First-principles data

HfWTi2O8 in Pmmm, +2.4% biaxial strain in the (001) plane, other dimensions held | DFT-PBEsol (remark: doubtful) | density of states within about 0.4 eV of the Fermi level 0.448 states/eV per atom | spin polarisation near the Fermi level 32.72 % | largest spin moment on one atom 0.438 μB
tetragonal Ba2Cu3O8Y in P4/mmm, +1.5% biaxial strain in the (100) plane | AM05 | density of states within about 0.4 eV of the Fermi level 0.586 states/eV per atom
Pt4Se7Te in Cm | DFT (LDA) | density of states within about 0.4 eV of the Fermi level 0.312 states/eV per atom
tetragonal CaIn in I4/mmm | RPBE | density of states within about 0.4 eV of the Fermi level 0.442 states/eV per atom
orthorhombic RhRu11 in Amm2, +2.4% biaxial strain in the (010) plane | r²SCAN+D3(BJ) | density of states within about 0.4 eV of the Fermi level 0.849 states/eV per atom | energy relative to the unstrained cell 32.95 meV/atom | mean in-plane stress, positive in tension 15.71 GPa
orthorhombic MoNb2O8W in Pmmm | DFT-PBE | density of states within about 0.4 eV of the Fermi level 0.461 states/eV per atom
cubic MgO4Ti2 in Fd-3m, +1% biaxial strain in the (001) plane | DFT-r2SCAN | density of states within about 0.4 eV of the Fermi level 0.439 states/eV per atom | spin polarisation near the Fermi level 78.90 % | largest spin moment on one atom 0.819 μB | energy relative to the unstrained cell 1.348 meV/atom | mean in-plane stress, positive in tension 2.174 GPa
tetragonal Ba2CdMnO4 in P4/mmm, +1.2% biaxial strain in the (001) plane | DFT-PBEsol | density of states within about 0.4 eV of the Fermi level 0.140 states/eV per atom | largest spin moment on one atom 2.353 μB | energy relative to the unstrained cell 2.677 meV/atom | mean in-plane stress, positive in tension 2.217 GPa
trigonal C4HfNbSi2 in P3m1, -0.75% uniaxial strain along [0001] | DFT-PBEsol | density of states within about 0.4 eV of the Fermi level 0.265 states/eV per atom | energy relative to the unstrained cell 0.598 meV/atom | uniaxial stress, positive in tension -1.683 GPa
trigonal Co5Ir5Ru2 in P3m1, -2.25% biaxial strain in the (0001) plane, other dimensions held | DFT-PBEsol | density of states within about 0.4 eV of the Fermi level 1.147 states/eV per atom | spin polarisation near the Fermi level 0.74 % | largest spin moment on one atom 1.492 μB | energy relative to the unstrained cell 33.01 meV/atom | mean in-plane stress, positive in tension -19.92 GPa
layered LiNiO2 in R-3m | DFT-PBE | density of states within about 0.4 eV of the Fermi level 0.521 states/eV per atom | spin polarisation near the Fermi level 96.37 % | largest spin moment on one atom 0.771 μB
paramelaconite (Cu4O3), -4.5% biaxial strain in the (001) plane | DFT-PBE | density of states within about 0.4 eV of the Fermi level 0.443 states/eV per atom | spin polarisation near the Fermi level 5.29 % | largest spin moment on one atom 0.287 μB | energy relative to the unstrained cell 19.21 meV/atom | mean in-plane stress, positive in tension -5.401 GPa; vs experiment: Cu4O3 (I41/amd): ordered moment 0.46 μB (for Cu, on Cu²⁺, the only magnetic site, by neutron diffraction, on a natural single crystal)
Al2WHfN4 in P3m1, on the lattice of Cr2WHfN4 | DFT-PBEsol | density of states within about 0.4 eV of the Fermi level 0.217 states/eV per atom
NbRu2IrO8 in Cmm2 | r²SCAN+rVV10 | density of states within about 0.4 eV of the Fermi level 0.453 states/eV per atom
WMoAl10 in P312 | DFT-PBE | density of states within about 0.4 eV of the Fermi level 0.184 states/eV per atom
orthorhombic MoNbS8W2 in Pmm2 | DFT-PBE | density of states within about 0.4 eV of the Fermi level 0.229 states/eV per atom
Sc2InAl3Cu3O12 in Cm | LAK | density of states within about 0.4 eV of the Fermi level 0.164 states/eV per atom | spin polarisation near the Fermi level -98.46 % | largest spin moment on one atom 0.700 μB
monoclinic N2NbTa in Pm, +1% uniaxial strain along [100] | DFT-r2SCAN | density of states within about 0.4 eV of the Fermi level 0.119 states/eV per atom | energy relative to the unstrained cell 1.484 meV/atom | uniaxial stress, positive in tension 4.341 GPa
AlC3V4 MAX phase in P6_3/mmc | DFT-PBE | density of states within about 0.4 eV of the Fermi level 0.420 states/eV per atom
hexagonal TiZn2 in P6_3/mmc, -1% uniaxial strain along [11-20] | DFT-PBE | density of states within about 0.4 eV of the Fermi level 0.670 states/eV per atom | spin polarisation near the Fermi level -11.89 % | largest spin moment on one atom 0.894 μB | energy relative to the unstrained cell 0.910 meV/atom | uniaxial stress, positive in tension -1.759 GPa
tetragonal HfNbO8Zr2 in I-4 | DFT (LDA) (remark: doubtful) | density of states within about 0.4 eV of the Fermi level 0.330 states/eV per atom
rhombohedral Nb2S2SeTe in R3m, -1.5% biaxial strain in the (0001) plane | PBE+D3(BJ) | density of states within about 0.4 eV of the Fermi level 0.783 states/eV per atom | mean in-plane stress, positive in tension -3.291 GPa
monoclinic SSe6TeTi4 in Pm | DFT (LDA) | density of states within about 0.4 eV of the Fermi level 0.542 states/eV per atom
orthorhombic Al8CuNi6Pt in Pmmm, -0.5% uniaxial strain along [001] | DFT-PBE | density of states within about 0.4 eV of the Fermi level 0.351 states/eV per atom